DFT results

CdMgZnO3 (space group Cm); RPBE; mean atomic volume 14.3 Å³/atom
gamma-MoC (space group P-6m2); PET-MAD-S 1.6 (machine-learned potential); mean atomic volume 10.4 Å³/atom
GaAlNP (space group P3m1); PBEsol; mean atomic volume 15.4 Å³/atom
ordered Sn0.5Si0.5O2 (space group Pc); MACE-MPA-0+D3(BJ) (machine-learned potential); mean atomic volume 15.6 Å³/atom
α-aluminum oxide; PBEsol+D3(BJ); mean atomic volume 8.5 Å³/atom [expt.: volume 8.50 Å³/atom (diffraction)]
CsCl-type MnPd; SevenNet-0 (machine-learned potential) (remark: not the ground state); mean atomic volume 15.3 Å³/atom [expt.: volume 15.63 Å³/atom (diffraction)]
WSnTeSe3 (space group C2/m); r²SCAN; mean atomic volume 28.3 Å³/atom
ordered Sn0.25Si0.75 (space group Cm); PET-OMat-S (machine-learned potential); mean atomic volume 23.9 Å³/atom
BaSrTe2O6 (space group Pm); PBEsol; mean atomic volume 17.1 Å³/atom
Li4Ti2SiGeO10 (space group P-4m2); PBEsol; mean atomic volume 10.4 Å³/atom
ZnCdSn2O6 (space group R3); PBE; mean atomic volume 12.7 Å³/atom
ordered GaSb0.5P0.5 (space group P-4m2); PET-MAD-S 1.6 (machine-learned potential); mean atomic volume 24.3 Å³/atom
BaAlSi (space group P-6m2); PBEsol; mean atomic volume 27.0 Å³/atom
PrSbTe (space group P4/nmm); PBEsol; mean atomic volume 28.3 Å³/atom
ZrSiC2 (space group R3m); PET-OMAD-S (machine-learned potential); mean atomic volume 13.2 Å³/atom
Mg3Cd2ZnO6 (space group C2/m); revPBE; mean atomic volume 11.4 Å³/atom
TiSnO4 (space group I4_1/a); WC; mean atomic volume 10.8 Å³/atom
HfZrRu2Sb2 (space group R3m); PBEsol; mean atomic volume 20.4 Å³/atom
ordered In0.8Al0.2As (space group I-4); PBE; mean atomic volume 28.3 Å³/atom
TiWS4 (space group Cm); rev-vdW-DF2; mean atomic volume 18.3 Å³/atom
Ta2WCo9 (space group R3m); PET-OMat-S (machine-learned potential); mean atomic volume 11.8 Å³/atom
NaY2CuS4 (space group Cmcm); PET-OMAD-S (machine-learned potential); mean atomic volume 20.9 Å³/atom
InGaSc2O6 (space group R3); SevenNet-l3i5 (machine-learned potential); mean atomic volume 11.8 Å³/atom
Li3Mo2AlO6 (space group C2/m); LDA; mean atomic volume 8.5 Å³/atom